DFT results

| compound | symmetry | case | theory | remark | result | experiment |
|---|---|---|---|---|---|---|
| LiTaO2 | P63/mmc | - | HSE06 | - | calculated min. direct gap 2.726 eV; directionally averaged hole effective mass (harmonic mean) 0.625 m_0 | - |
| GeAsSe | #52 | +4.5% [100] uniaxial strain, lateral dimensions fixed | HSE06+D3(BJ) | - | calculated min. direct gap 2.252 eV | - |
| CH3N3O2S | #2 | - | HSE06+D3 | - | calculated min. direct gap 5.847 eV | - |
| C4H5NO4S | #2 | +3% (001) biaxial strain | HSE06+D3 | - | calculated min. direct gap 5.046 eV | - |
| SrGeF | #166 | - | PBEsol | - | calculated min. direct gap 0.560 eV | - |
| AgScSe2 | #164 | +2.25% (10-10) biaxial strain | mBJ | - | calculated min. direct gap 1.763 eV | - |
| carbon dioxide | #15 | - | LDA | - | calculated min. direct gap 6.349 eV | - |
| C5H4N2O3Se2 | #2 | - | LDA | - | calculated min. direct gap 2.239 eV | - |
| TlAgNa2F6 | #146 | - | B3LYP | - | calculated min. direct gap 3.164 eV | - |
| GaNaSe2 | #72 | - | HSE06+D3 | - | calculated min. direct gap 2.826 eV; directionally averaged hole effective mass (harmonic mean) 0.591 m_0 | - |
| B4As3P | #215 | - | WC | - | calculated min. direct gap 1.259 eV | - |
| Sc5YGaN7 | R3m | - | LDA | doubtful: the gap is so narrow that the bands may be crossed or inverted | calculated min. direct gap 0.946 eV | - |
| MoAg2Te4 | #121 | - | LDA | - | calculated min. direct gap 0.475 eV | - |
| ordered CuGaSeTe0.5S0.5 | #1 | - | HSE06 | - | calculated min. direct gap 1.465 eV | - |
| Li9NS3 | #221 | - | HSE06 | - | calculated min. direct gap 3.511 eV; optical transition energy (median) 7.985 eV | - |
| Sr5N2Se2 | #12 | at 6 gigapascals | HSE06 | - | calculated min. direct gap 2.039 eV; directionally averaged hole effective mass (harmonic mean) 1.030 m_0 | - |
| Ba4PBiS | #107 | - | HSE06 | - | calculated min. direct gap 1.083 eV; directionally averaged hole effective mass (harmonic mean) 0.684 m_0 | - |
| B-ditantalum pentoxide | - | +2% (100) biaxial strain | PBEsol | - | calculated min. direct gap 3.223 eV | unstrained Ta2O5 (Amm2): band gap 4.0 eV (powder, diffuse reflectance) |
| CaSeO4 | I41/a | on the lattice of CaMoO4 | HSE06@PBE | - | calculated min. direct gap 5.553 eV | - |
| NbS2H | #160 | - | r²SCAN | - | calculated min. direct gap 2.328 eV | - |
| NbCuO3 | #14 | +1.6% (100) biaxial strain | PBE0 | - | calculated min. direct gap 2.613 eV; optical transition energy (median) 7.115 eV | unstrained NbCuO3 (C2/m): smallest direct gap 2.09 eV (powder, diffuse reflectance) |
| PdCs2O2 | #71 | - | HSE06 | - | calculated min. direct gap 2.645 eV | - |
| KAlTe2 | P42/m | +3% biaxial strain in the (001) plane, other dimensions held | M08-SO | - | calculated min. direct gap 4.781 eV | - |
| ordered Cs0.5Rb0.5NaCdO2 | #5 | +1.2% (001) biaxial strain | TM | - | calculated min. direct gap 1.291 eV | - |
| Au2HgSiS3Se | Cm | on the lattice of Ag2HgSiS3Se | HSE06 | - | calculated min. direct gap 1.210 eV; directionally averaged hole effective mass (harmonic mean) 0.426 m_0 | - |
| AgPS | #62 | at 1 gigapascals | HSE06 | - | calculated min. direct gap 1.064 eV | - |
| cesium silicofluoride | #225 | - | HSE06 | - | calculated min. direct gap 9.354 eV | - |
| lead hafnium oxide | #46 | +3% shear deformation between [001] and [010] | HSE06 | - | calculated min. direct gap 3.528 eV; directionally averaged hole effective mass (harmonic mean) 1.300 m_0; E_strained − E_unstrained 2.041 meV per atom; shearing stress 1.424 GPa | unstrained PbHfO3 (perovskite, Pbam): band gap 3.4 eV (optical measurement) |
| strontium trisulfide | #41 | - | HSE06 | - | calculated min. direct gap 2.199 eV; directionally averaged hole effective mass (harmonic mean) 0.754 m_0 | - |
| InGa2Sc3N6 | Amm2 | +2% biaxial strain in the (001) plane | LDA | - | calculated min. direct gap 0.187 eV | - |
| Cd5HgS3Te3 | Cm | - | HSE06 | - | calculated min. direct gap 1.107 eV | - |
| Zn2MgCa3N2P2 | #6 | - | r2SCAN+D4 | - | calculated min. direct gap 1.429 eV | - |